Computed values

BaMnSb$_2$ (I4/mmm) by PBE0 -> largest on-site spin moment 4.295 μ_B; vs expt.: ordered moment 3.95 μB (for Mn, at 4 K, by neutron diffraction, on a single crystal)
MoCo$_2$Ni (Pmm2), using the MnCo$_2$Ni cell parameters by DFT-PBE (remark: doubtful) -> largest on-site spin moment 1.176 μ_B